Simulation summary

With rSCAN, we obtain for barium strontium calcium oxide (BaSr2CaO4) in P4/mmm an average volume per atom of 18 Å³/atom.

Calculations on sodium mercury selenide (NaHgSe) in C2/m with PBEsol (remark: doubtful: it relaxed to a cell whose proportions differ from the given one's by over 8%) yield an average volume per atom of 27 Å³/atom.

Calculations on WInO4 in P21/c with SevenNet-0 (machine-learned potential) yield an average volume per atom of 13 Å³/atom.

With r²SCAN, we obtain for intermetallic RhAgAuZn3 in I4/mmm an average volume per atom of 15 Å³/atom.

With PET-OMat-S (machine-learned potential), we obtain for hafnium titanium germanide (HfTiGe) in P-62m an average volume per atom of 18 Å³/atom.

With MEAM (force field), we obtain for MnFe5Ni4 in Pmmm an average volume per atom of 12 Å³/atom.

With r²SCAN+D3(BJ), we obtain for calcium indium nitride (CaInN) in P4/nmm an average volume per atom of 18 Å³/atom.

With SOGGA, we obtain for LiBiS in P21/m an average volume per atom of 23 Å³/atom.

Calculations on nickel silicide (Ni5Si2) in Cccm with r²SCAN yield an average volume per atom of 11 Å³/atom.

Calculations on CuAg3Cd2Si2Te8 in C2 with HSE06 yield an average volume per atom of 31 Å³/atom.

With vdW-DF-cx, we obtain for iridium palladium nickel silicide (IrPdNi2Si2) in P4mm an average volume per atom of 12 Å³/atom.

Calculations on Ge2O3 in R-3 with rev-vdW-DF2 yield an average volume per atom of 14 Å³/atom.

With HSE06, we obtain for Al5GaPAs2Sb3 in Cm an average volume per atom of 25 Å³/atom.

With r²SCAN+rVV10+SOC, we obtain for Tl2CdGeSe4 in I-42m an average volume per atom of 27 Å³/atom.

With PBEsol, we obtain for cadmium zinc sulfide (CdZn3S4) in Pmn2_1 an average volume per atom of 20 Å³/atom.

With MACE-MPA-0 (machine-learned potential), we obtain for rubidium potassium lithium arsenide (RbKLiAs) in P2_1/m an average volume per atom of 33 Å³/atom.

Calculations on SrCoSeO6 in P312 with r²SCAN yield an average volume per atom of 12 Å³/atom.

With BEEF-vdW, we obtain for intermetallic Nb4Cu8AlGa3 in I4/mmm an average volume per atom of 14 Å³/atom.

With PET-MAD-S 1.6 (machine-learned potential), we obtain for intermetallic Sr2CuGa in R3m an average volume per atom of 33 Å³/atom.

With AM05, we obtain for V6TeSe in Pm-3 an average volume per atom of 13 Å³/atom.

With SevenNet-0 (machine-learned potential), we obtain for copper indium selenide (Cu3InSe4) in I-42m an average volume per atom of 23 Å³/atom.

When MnNi (P4/mmm) is measured, the volume is 11.89 Å³/atom (diffraction). With PBEsol, we obtain for CuAu-I-type MnNi an average volume per atom of 12 Å³/atom.

Calculations on intermetallic YNi4Sn6 in I-42m with r²SCAN yield an average volume per atom of 19 Å³/atom.

With HSE06, we obtain for cesium gold bromide (Cs5AuBr4) in I4/mmm an average volume per atom of 50 Å³/atom.